VNiSi (Pnma), (010)-oriented surface, 3.5 Å film | BEEF-vdW | electron work function: 4.74 eV
LuAP (Imma), neutral Li interstitial (Li_i), 40-atom cell, from the pure elements | optB88-vdW (remark: doubtful: it includes the strain energy of another functional's geometry) | E_f: 4.21 eV
Ba2CuPoO6 (Fm-3m), neutral antisite Cu on the Po sublattice (CuPo), 40-atom cell, from the pure elements | r2SCAN+D3(BJ) (remark: doubtful: it includes the strain energy of another functional's geometry) | E_f: 3.54 eV
Hf4FeSi (P4/mcc), (110)-oriented surface, 9.0 Å film | SevenNet-l3i5 (machine-learned potential) | surface formation energy: 1.54 J/m2
cobalt (P6/mmm), (10-11)-oriented surface, 9.8 Å film | PBEsol+SOC | electron work function: 5.00 eV; vs experiment: Co (P63/mmc): work function = 5 eV (UPS)
YNiAl4Ge2 (R-3m), (11-20) surface, 6.1 Å film | GGA-PBEsol | surface formation energy: 1.40 J/m2
Sc3Te2Se2 (C2/m), (110)-oriented surface, 11.1 Å film | r2SCAN+rVV10 | density of electronic states g(E) within roughly 0.2 eV on either side of the Fermi level: 0.297 states/eV per atom
Sc6PAs5 (C2/m) | HSE06 hybrid DFT (remark: doubtful: it includes the strain energy of another functional's geometry) | ΔEf: -1.62 eV/atom